First-principles data

[LDA] LaIr2Al2 (space group I4/mmm), on the lattice of LaIr2Ga2: density of states within about 0.2 eV of the Fermi level = 0.503 states/eV per atom
[LAK] trigonal yttrium palladium arsenide (YPd2As2) (space group No. 164), on the lattice of YCu2As2: density of states within about 0.2 eV of the Fermi level = 0.551 states/eV per atom
[r2SCAN] orthorhombic intermetallic V2Ni2PtPd (space group No. 25): density of states within about 0.2 eV of the Fermi level = 0.803 states/eV per atom
[HSE06] tetragonal intermetallic Mg2Nb2Ti (space group No. 139): density of states within about 0.2 eV of the Fermi level = 0.655 states/eV per atom
[HSE06] trigonal intermetallic Sc2AuGa3 (space group No. 156): density of states within about 0.2 eV of the Fermi level = 0.178 states/eV per atom
[PBEsol] monoclinic intermetallic V5Ni (space group No. 10), +1% biaxial strain in the (001) plane (remark: doubtful: it relaxed to a cell whose proportions differ from the given one's by over 8%): density of states within about 0.2 eV of the Fermi level = 1.228 states/eV per atom, energy relative to the unstrained cell = 2.157 meV/atom, mean in-plane stress, positive in tension = 2.613 GPa
[WC] hcp Ag (space group No. 194), +0.75% shear strain between [11-20] and [0001]: density of states within about 0.2 eV of the Fermi level = 0.284 states/eV per atom, mean Fermi velocity = 13.35 10⁵ m/s
[r2SCAN+SOC] tetragonal intermetallic ZnZr3Ti2 (space group No. 123): density of states within about 0.2 eV of the Fermi level = 1.329 states/eV per atom
[WC] tetragonal intermetallic Y3Au2In (space group No. 123): density of states within about 0.2 eV of the Fermi level = 0.665 states/eV per atom, shear modulus (Hill average) = 33.21 GPa, Young's modulus (Hill average) = 88.40 GPa, elastic constant C11 = 120.2 GPa, elastic constant C12 = 69.36 GPa, elastic constant C13 = 74.47 GPa
[HSE06] tetragonal intermetallic TiNiRu5 (space group No. 123): density of states within about 0.2 eV of the Fermi level = 0.828 states/eV per atom
[LAK] tetragonal intermetallic Mg2AuAg (space group No. 123): density of states within about 0.2 eV of the Fermi level = 0.277 states/eV per atom, mean Fermi velocity = 12.17 10⁵ m/s, energy relative to the Fm-3m structure = 18.80 meV/atom
[WC] Ta7Mo (space group Cmmm): density of states within about 0.2 eV of the Fermi level = 1.193 states/eV per atom
[PBEsol+SOC] FeNi4 (space group I4/m): density of states within about 0.2 eV of the Fermi level = 1.259 states/eV per atom, largest spin moment on one atom = 2.691 μB, largest orbital moment on one atom, in size = 0.051 μB
[HSE06] Mn2AlB2 MAB phase, +2% uniaxial strain along [100], other dimensions held: density of states within about 0.2 eV of the Fermi level = 0.105 states/eV per atom, spin polarisation near the Fermi level = 91.55 %, largest spin moment on one atom = 0.631 μB, energy relative to the unstrained cell = 5.611 meV/atom, uniaxial stress, positive in tension = 9.984 GPa; vs experimental value: unstrained Mn2AlB2 (Cmmm): ordered moment = 0.71 μB (for Mn, 1.6 K, neutron powder diffraction)
[PBEsol] tetragonal intermetallic TiZr4Zn3 (space group No. 123): density of states within about 0.2 eV of the Fermi level = 0.761 states/eV per atom
[r2SCAN+rVV10] rhombohedral sodium molybdenum bromide (Na2MoBr6) (space group No. 148): density of states within about 0.2 eV of the Fermi level = 0.347 states/eV per atom, spin polarisation near the Fermi level = 100 %, largest spin moment on one atom = 1.677 μB
[HSE06] orthorhombic intermetallic NiAgCu3 (space group No. 44), -1.5% biaxial strain in the (001) plane: density of states within about 0.2 eV of the Fermi level = 0.278 states/eV per atom, energy relative to the unstrained cell = 2.414 meV/atom, mean in-plane stress, positive in tension = -1.975 GPa
[N12] cubic intermetallic AuPdSn (space group No. 216): density of states within about 0.2 eV of the Fermi level = 0.473 states/eV per atom, mean Fermi velocity = 9.188 10⁵ m/s
[BEEF-vdW] tetragonal yttrium titanium silicide (YTiSi) (space group No. 129): density of states within about 0.2 eV of the Fermi level = 1.087 states/eV per atom
[r2SCAN] body-centered cubic Nb, -1.5% uniaxial strain along [001]: density of states within about 0.2 eV of the Fermi level = 1.470 states/eV per atom, mean Fermi velocity = 5.748 10⁵ m/s, Drude plasma energy (mean over directions) = 9.288 eV, Drude plasma energy (in the basal plane) = 9.232 eV, Drude plasma energy (along c) = 9.398 eV, resistivity times mean free path, ρλ (mean over directions) = 3.963 10⁻¹⁶ Ω m²; vs experimental value: unstrained Nb (Im-3m): plasma energy = 7.91 eV (from infrared Drude fit, optical), plasma energy = 7.21 eV (from infrared Drude fit, optical), product of resistivity and mean free path = 3.72 10⁻¹⁶ Ω m² (the material constant of Mayadas et al.)
[SCAN] Ta3V2 (space group I4/mmm): density of states within about 0.2 eV of the Fermi level = 1.591 states/eV per atom
[PBEsol] BaMg3La2 (space group P4/mmm), -4.5% uniaxial strain along [110]: density of states within about 0.2 eV of the Fermi level = 0.935 states/eV per atom, energy relative to the unstrained cell = 9.457 meV/atom, uniaxial stress, positive in tension = -2.035 GPa
[r2SCAN-L] NbMoGe2 (space group Imm2): density of states within about 0.2 eV of the Fermi level = 0.700 states/eV per atom, mean Fermi velocity = 2.805 10⁵ m/s
[BEEF-vdW] tetragonal intermetallic TaNbRu4Rh2 (space group No. 123): density of states within about 0.2 eV of the Fermi level = 1.023 states/eV per atom